* wurtzite zinc oxide, -1.6% biaxial strain in the (0001) plane: DFT (PBEsol) energy relative to the unstrained cell 4.111 meV/atom, mean in-plane stress, positive in tension -3.506 GPa
* WSSe (P3m1, #156), +1.5% uniaxial strain along [11-20]: PBE+D3(BJ) hole mass (harmonic mean over directions) 0.719 m_e
* Ga4SbAs3 (P-43m, #215): DFT (PBEsol) (remark: doubtful) shear modulus (Hill average) 24.86 GPa, Young's modulus (Hill average) 65.76 GPa, elastic constant C11 91.97 GPa, elastic constant C12 46.60 GPa, elastic constant C44 26.43 GPa, Poisson's ratio (Hill average) 0.322
* TaRuO4 (Cmmm): DFT (PBEsol) net magnetic moment 0.1 μB per atom
* GaAlAsSb (P3m1, #156), -2% biaxial strain in the (0001) plane: optB88-vdW energy relative to the unstrained cell 8.875 meV/atom, mean in-plane stress, positive in tension -2.765 GPa
* lead tellurite (P2_1/m, #11), +2% uniaxial strain along [010]: r2SCAN meta-GGA hole mass (harmonic mean over directions) 2.660 m_e, energy relative to the unstrained cell 1.279 meV/atom, uniaxial stress, positive in tension 1.270 GPa
* zinc-blende gallium nitride, +2.4% biaxial strain in the (110) plane, other dimensions held: PET-OMat-S (machine-learned potential) (remark: without LO-TO splitting) highest zone-center phonon frequency 487 cm⁻¹ [measured: unstrained GaN (F-43m): highest zone-centre phonon 552 cm⁻¹]
* tantalum carbide (P6_3/mmc, #194): r2SCAN meta-GGA formation energy -0.6 eV per atom [measured: TaC (Fm-3m): formation enthalpy -143.6 kJ/mol (298 K)]